Calculated properties

Q: What does r2SCAN give for Lu2Fe2Ge2C [C2/m, no. 12]?
A: The volume is 15.7 Å3/atom.

Q: What does r2SCAN give for D022 HfGa3 [I4/mmm, no. 139]?
A: The volume is 16.8 Å3/atom.
In the lab, it shows a volume of 17.01 Å³/atom (diffraction).

Task: estimate the r²SCAN+U result for Ga5Cr3O12 [I213, no. 199].
Answer: volume 10.0 Å3/atom

Task: estimate the r2SCAN result for Li3TbTl4 [Im-3m].
Answer: volume 23.2 Å3/atom

Task: estimate the r2SCAN result for CaFeH3 [Pm-3m].
Answer: volume 8.5 Å3/atom

Q: What does r2SCAN give for Rh2NbIn [Fm-3m]?
A: The volume is 16.3 Å3/atom.

Q: What does r²SCAN+rVV10 give for KAgCl2 [Pmn21, no. 31]?
A: The volume is 25.0 Å3/atom.

Task: estimate the r²SCAN+rVV10 result for Na4ZnP2 [R-3m, no. 166].
Answer: volume 24.5 Å3/atom

Task: estimate the r²SCAN+rVV10 result for Bi4I3Br [Cmc21, no. 36].
Answer: volume 38.9 Å3/atom

Task: estimate the r²SCAN+rVV10 result for BiHF6 [P21, no. 4].
Answer: volume 12.9 Å3/atom

Task: estimate the HSE06 result for zavaritskite (BiOF).
Answer: volume 14.5 Å3/atom
Measurements on it find a volume of 14.66 Å³/atom (diffraction).

Task: estimate the r²SCAN+rVV10 result for CaPb3Br8 [Pm-3m, no. 221].
Answer: volume 31.9 Å3/atom

Task: estimate the r2SCAN result for YMgCdIn [Pmmm, no. 47].
Answer: volume 24.0 Å3/atom

Task: estimate the PBEsol result for CsPb7 [R-3m, no. 166].
Answer: volume 35.6 Å3/atom

Task: estimate the r²SCAN+rVV10 result for Hg3B2F7 [R-3m].
Answer: volume 15.4 Å3/atom

Q: What does HSE06 give for CsClF4 [I4/mcm, no. 140]?
A: The volume is 22.3 Å3/atom.